DFT results

| crystal | space group | case | functional | remark | volume [Å³ per atom] | measured |
|---|---|---|---|---|---|---|
| YAgSSe | P21 | at 6 GPa | MACE-MPA-0 (machine-learned potential) | - | 21.4 | - |
| PbIn₂SnO₆ | #148 | - | DFT-r2SCAN | - | 15.9 | - |
| beta1-Cu₃Al | - | uniaxial strain ε = +0.5% along [111] | MS1 | - | 12.0 | - |
| FeRh₄ZnCd₂ | #123 | - | DFT-PBEsol | not the ground state | 14.6 | - |
| MnTiSb₂ | #164 | - | DFT-HSE06 | - | 22.2 | - |
| TaCo₄Ge₆ | #121 | - | PET-OMat-S (machine-learned potential) | - | 14.8 | - |
| C₂₄H₁₅AsF₆O₈S₈ | #2 | - | SevenNet-l3i5+D3(BJ) (machine-learned potential) | - | 11.5 | - |
| C₂₄H₁₂Cl₄N₄O₂S₈ | #2 | at a pressure of 1 GPa | rVV10 | - | 12.1 | C24H12Cl4N4O2S8 (P-1) at ambient pressure: volume 13.26 Å³/atom (293 K, diffraction) |
| fcc argon | - | at a pressure of 4.5 GPa | HSE06+D3 | - | 26.6 | - |
| Hf₂Ni₂AlAs | #122 | uniaxial strain ε = +2% along [001] | DFT-r2SCAN | - | 16.9 | - |
| 1T-niobium disulfide | #164 | uniaxial strain ε = +2.4% along [1-100] | rev-vdW-DF2 | - | 19.2 | - |
| C₆H₁₄Fe₂N₄O₄Te₂ | #2 | - | PET-OMat-S+D3(BJ) (machine-learned potential) | - | 12.0 | - |
| Ba₂LuBiO₆ | #225 | - | MACE-MPA-0 (machine-learned potential) | - | 16.0 | - |
| vanadium monoboride | #62 | - | DFT-r2SCAN | - | 9.0 | VB (Cmcm): volume 9.16 Å³/atom (295 K, diffraction) |
| Cd₄HgSe₂Te₃ | #160 | at a pressure of 2 GPa | PET-OMAD-S (machine-learned potential) | - | 30.5 | - |
| Cd₃Zn₃SeTe₅ | #10 | at a pressure of 6 GPa | DFT-r2SCAN | - | 23.1 | - |
| FeNi3S4 | P-43m | +3% biaxial strain in the (001) plane | MACE-MPA-0 (machine-learned potential) | - | 17.3 | - |
| TaTiAl₁₀ | #148 | -1% equibiaxial strain in (11-20) | DFT-PBEsol | - | 15.8 | - |
| Ga₂AlAs₂P | #156 | - | DFT-r2SCAN | - | 21.9 | - |
| Hf₅Pt₄Au | #123 | - | DFT-PBEsol | - | 18.1 | - |
| NbPd | #129 | - | PET-MAD-S 1.6 (machine-learned potential) | - | 16.6 | - |
| palladium diselenide | #14 | - | r²SCAN+rVV10 | - | 22.0 | PdSe2 (Pbca): volume 21.20 Å³/atom (diffraction) |
| ZrMoCN | #160 | at a pressure of 3 GPa | DFT-PBEsol | - | 11.0 | - |
| Ru₂As₂TeSe | #2 | at a pressure of 4 GPa | DFT-HSE06 | - | 18.0 | - |
| Ba₂SrAlO | #123 | - | DFT-HSE06 | - | 31.2 | - |
| PtCo5 | P-62m | - | DFT (LDA) | - | 11.0 | - |
| RbRuS₂ | #15 | at a pressure of 4.5 GPa | DFT-PBEsol | - | 21.8 | - |
| Zr₈Ir₅RhCo₂ | #8 | - | DFT-PBEsol | - | 17.4 | - |
| 2H-vanadium disulfide | - | - | rev-vdW-DF2 | - | 17.0 | - |
| HgPbSe₂ | #115 | - | DFT-r2SCAN | - | 34.5 | - |
| Cr₂AlInSe₆ | #8 | antiferromagnetic order between adjacent (001) planes | rev-vdW-DF2 | - | 22.9 | - |
| C4Cl4S3 | P-1 | -1.5% biaxial strain in the (001) plane | r²SCAN+rVV10 | - | 19.9 | unstrained C4Cl4S3 (P-1): volume 21.18 Å³/atom (180 K, diffraction) |